Calculated properties

[HSE06@PBE] Ba₄O₁₅SnZr₅ in Cmmm, orthorhombic: calculated smallest direct gap = 4.267 eV
[PET-OMAD-S (machine-learned potential)] galena (lead sulfide): longitudinal speed of sound in a polycrystal = 3.354 km/s, transverse speed of sound in a polycrystal = 1.808 km/s, elastic Debye temperature = 203.5 K; vs observed: longitudinal speed of sound 3.65 km/s (from the elastic moduli and density), transverse speed of sound 2.05 km/s (from the shear modulus and density), Debye temperature 229 K (rock salt, 300 K)
[PBE+D4] CdMgS₂ in R3m, rhombohedral: volume = 23.7 Å³ per atom
[LDA] AlGaInN₅Sc₂ in Cm, monoclinic, (001) in-plane biaxial strain of +1.5%: calculated band gap = 1.62 eV
[PBEsol] hafnium silicate in Cmmm, orthorhombic: mean electronic relative permittivity = 4.319, long-wavelength refractive index (mean over directions) = 2.078; vs observed: HfSiO4 (phase not stated): electronic permittivity 3.8
[PBEsol] 15R-silicon carbide, (0001) in-plane biaxial strain of +1%: lowest optical phonon at the zone centre (negative if imaginary) = 161.5 cm⁻¹, mean electronic relative permittivity = 7.231, long-wavelength refractive index (mean over directions) = 2.689, birefringence (extraordinary less ordinary index) = 0.035; vs observed: SiC (15-layer polytype, R3m): size of the birefringence 0.0474 (doped, at 584 nm, interference fringes in a prism); unstrained SiC (15R, R3m): electronic permittivity 6.52 (in the basal plane, 300 K), refractive index 2.65 (in the basal plane)
[r²SCAN] CoNiSi₂ in Pmm2, orthorhombic (remark: doubtful: it includes the strain energy of another functional's geometry): formation energy = -0.39 eV per atom
[rVV10] BiGeSbSe₄ in R3m, rhombohedral: lowest optical phonon at the zone centre (negative if imaginary) = 37.10 cm⁻¹
[LAK] La₅O₉Y in R3, rhombohedral (remark: doubtful: it includes the strain energy of another functional's geometry): formation energy = -3.80 eV per atom
[MACE-MPA-0 (machine-learned potential)] B2 AgZn: volume = 16.1 Å³ per atom; vs observed: volume 15.72 Å³/atom (diffraction)
[MACE-MPA-0 (machine-learned potential)] Hf3NbO8 in P2/m: shear modulus (Hill average) = 88.00 GPa, Young's modulus (Hill average) = 231.6 GPa, Poisson's ratio (Hill average) = 0.316, longitudinal speed of sound in a polycrystal = 6.293 km/s, transverse speed of sound in a polycrystal = 3.264 km/s, elastic Debye temperature = 466.6 K
[r²SCAN] GeSi3O8 in C2, +1.6% biaxial strain in the (001) plane: calculated smallest direct gap = 5.490 eV
[GLLB-SC] Cd₃STe₅Zn₃ in Cm, monoclinic, (001) in-plane biaxial strain of -1.5%: hole mass (harmonic mean over directions) = 0.258 m_e
[SevenNet-l3i5 (machine-learned potential)] Mg₃O₅Zn₂ in R-3m, rhombohedral: formation energy = -2.14 eV per atom
[SevenNet-0 (machine-learned potential)] CoLi₂S₄V in C2/m, monoclinic (remark: without LO-TO splitting): highest zone-center phonon = 316 cm⁻¹
[r²SCAN] FeGa₂ in P4/mmm, tetragonal: magnetic moment = 0.78 μB per atom
[PBE] Cd₂SeTe₂Zn in P3m1, trigonal: calculated band gap = 0.45 eV
[LDA] Pb₄SSe₂Te in R3m, rhombohedral, (0001) in-plane biaxial strain of -0.5%: calculated smallest direct gap = 0.412 eV
[PBEsol] MnPTe₃, 2D slab, strained +3% along both in-plane axes: density of states within about 0.2 eV of the Fermi level = 0.802 states/eV per atom, spin polarisation near the Fermi level = -45.83 %, largest spin moment on one atom = 1.766 μB
[EAM (force field)] TiW₃ in P2/m, monoclinic, uniaxially strained by -0.75% along [001]: volume = 16.3 Å³ per atom
[HSE06+D3(BJ)] wurtzite gallium nitride in P6₃mc, hexagonal, (0001) in-plane biaxial strain of +1%: calculated smallest direct gap = 2.858 eV; vs observed: unstrained GaN (wurtzite, P63mc): band gap 3.5 eV (300 K)
[PBE] Au₂K₃O₂Rb₃ in P-4m2, tetragonal (remark: doubtful: the gap is so narrow that the bands may be inverted): electron effective mass = 0.33 electron masses
[PW91] BiS₆Sb₃, 2D slab, strained +0.8% along both in-plane axes: calculated smallest direct gap = 1.052 eV
[PET-OMAD-S (machine-learned potential)] Ge₃Si₇ in R3m, rhombohedral: volume = 20.8 Å³ per atom
[B3LYP] Cs₂F₄Hg in I4/mmm, tetragonal, (001) in-plane biaxial strain of +3%: calculated band gap = 4.35 eV
[revPBE] NiPt in P-6m2, hexagonal: density of states within about 0.2 eV of the Fermi level = 1.638 states/eV per atom, mean Fermi velocity = 2.510 10⁵ m/s, spin polarisation near the Fermi level = -74.57 %, largest spin moment on one atom = 0.840 μB; vs observed: Ni0.5Pt0.5 (alloy, Fm-3m): ordered moment 0.28 μB (for Ni, magnetic diffuse neutron scattering)
[rVV10] GeSc₂Se₂Te₂ in R3m, rhombohedral, (0001) in-plane biaxial strain of +2%: density of states within about 0.2 eV of the Fermi level = 0.258 states/eV per atom, energy relative to the unstrained cell = 6.232 meV/atom, mean in-plane stress, positive in tension = 1.754 GPa
[PET-MAD-S 1.6 (machine-learned potential)] anti-rutile dititanium nitride: formation energy = -1.50 eV per atom; vs observed: formation enthalpy -397.4 kJ/mol (handbook value quoted as experimental)
[r²SCAN] wurtzite ZnTe in P63mc: volume = 28.6 Å³ per atom; vs observed: volume 27.59 Å³/atom (diffraction)
[r²SCAN] defect chalcopyrite zinc thiogallate, (001) in-plane biaxial strain of -1%: lattice constant a = 5.254 Å, lattice constant c = 10.49 Å, density = 3.821 g/cm³, mean distance to the nearest neighbour = 2.290 Å, shortest distance from Ga to its first shell of neighbours = 2.283 Å, longest distance from Ga to its first shell of neighbours = 2.283 Å; vs observed: unstrained ZnGa2S4 (defect chalcopyrite, I-4): a = 5.274, c = 10.44 Å (298 K, structure uncertain), density 3.8 g/cm³ (structure assignment uncertain)
[PBEsol] Mo₂NbNi₁₂Ta in Pmm2, orthorhombic, (001) in-plane biaxial strain of -2.25%: density of states within about 0.4 eV of the Fermi level = 0.648 states/eV per atom
[rigid-ion Morse (force field)] GeO₈Zr₃ in Cmmm, orthorhombic, same cell size and shape as Sn₃GeO₈: shear modulus (Hill average) = 127.2 GPa, Young's modulus (Hill average) = 340.0 GPa, Poisson's ratio (Hill average) = 0.337, longitudinal speed of sound in a polycrystal = 9.420 km/s, transverse speed of sound in a polycrystal = 4.676 km/s, elastic Debye temperature = 696.6 K